DFT results

Zr5In12Sn3 in I4/m, (121) surface by LDA => surface energy 1.2 J/m2
Cl2 Hg2 O1 in P2_1/c by r²SCAN+D4 => magnetic moment 0.0 μB/atom
Cu1 Ni12 V1 Zn2(114) slab in P4/mmm by r2SCAN => adsorption energy of whole N2 in r2SCAN -0.63 eV
Co1 Na1 O4 Ti1 in P2_1/m, element: Na, temperature: 600, vacancies: 2 by PET-MAD corrected by r²SCAN, by classical dynamics => activation energy of Na's diffusion with 2% of its sites empty, in dynamics under a potential corrected by DFT 0.34 eV
YVO4 in I41/amd by PBE0 => formation energy -3.2 eV/atom
SnAs3 in R-3m by r2SCAN => magnetic moment 0.0 μB/atom
Au1 In15 La16 O48 in P-1 by r²SCANh => magnetic moment 0.0 μB/atom
IrInP6 in Pn-3, (110) surface by r2SCAN => surface energy 0.8 J/m2
Ti4Au2SiC2 in P63/mmc, (0001) surface by PBEsol => work function 4.0 eV
K17CuC18O18N18 in C2 by r2SCAN => magnetic moment 0.0 μB/atom
Ba6 Hf4 Nb4 O19 in I4/mmm by r2SCAN => density 7.65 g/cm³, energy above competing phases 23 meV/atom, cohesive energy 6.84 eV/atom, states at Fermi level 0.07 per eV per atom
Hg2CdZnS4 in P2, neutral Zn vacancy by r2SCAN => change of the net moment by a vacancy 0.00 μB
Mg1 Na1 P1 in P4/nmm by r2SCAN => density 2.04 g/cm³, energy above competing phases 5 meV/atom, cohesive energy 2.82 eV/atom
Ba1 O12 Sr3 Ti4 in I4mm by HSE06 => calculated band gap 3.4 eV [lab value: Ba0.25Sr0.75TiO3 (alloy, Pm-3m): band gap 3.4 eV (film, UV-vis spectrophotometry)]
F6 Rb1 V1 in R-3 by HSE06 => calculated least direct gap 5.18 eV
Bi1 Pt2 Sm3 Y2 in I-42m by r2SCAN => density 9.43 g/cm³, energy above competing phases 22 meV/atom, states at Fermi level 0.69 per eV per atom
I2 Sn2 Te1 in R-3m by HSE06+D3 => volume 35 Å³/atom
Cu2 Hg1 O4 Si1 in Pmn2_1 by HSE06 => calculated least direct gap 0.41 eV, calculated band gap with spin-orbit coupling 0.42 eV, density 7.09 g/cm³, energy above competing phases 226 meV/atom
Fe9 Ga1(111) slab in P4/m by r2SCAN => surface energy 2.4 J/m2
As2 B1 Fe4 in I4/mcm, compare: mixture by PBEsol => volume in PBEsol 11.06 Å³ per atom, formation energy in PBEsol -0.220 eV per atom, largest moment on an atom in PBEsol 1.10 μB
Hf2 Re1 Rh1(211) slab in Fm-3m by r2SCAN => work function 3.7 eV
Ge1 O6 Pt1 Sr2 in R-3 by HSE06 => calculated least direct gap 1.81 eV, calculated band gap with spin-orbit coupling 1.91 eV
Ag1 La1 O6 Ti2 in R32 by r2SCAN => density 6.25 g/cm³, energy above competing phases 46 meV/atom, cohesive energy 6.30 eV/atom
Nd3Cu3Sb4 in I-43d by r²SCANh => density 7.98 g/cm³, energy above competing phases -10 meV/atom
Cr1 Ir2 in Immm by r2SCAN => largest atomic moment 2.38 μB, magnetisation 0.00 T, size of the spin polarisation at Fermi level 0.00 %, lead of parallel spins over the best other order -190 meV per magnetic atom
CF-type CaAl2O4(001) slab by r2SCAN => surface energy 1.7 J/m2
Rh2 Sc1 Te2 Y1 in P-4m2 by HSE06 => calculated band gap 1.0 eV
Cu1 Sb1 Sr3 Te2 in P6_3/mmc, neutral Te vacancy (V_{Te}) by r²SCAN+rVV10 => change of the net moment by a vacancy 0.00 μB
S1 Zn1 in Pnnm by r²SCAN+rVV10 => magnetic moment 0.0 μB/atom
Ca1 H6 Mg1 Rb2 in P4/mmm by an estimate of Ce³⁺'s light (r²SCAN+U ΔSCF and a learned potential's force constants) => estimated Stokes shift of Ce³⁺ 0.26 eV, estimated width of each of Ce³⁺'s two emission bands at 300 K 322 meV
AgMo3O10 in P-4m2 by r²SCAN+U => density 3.39 g/cm³, energy above competing phases 133 meV/atom
Ca1 F1 Na1 O4 Si1 Sr1(101) slab in Ima2 by r2SCAN => surface energy 1.0 J/m2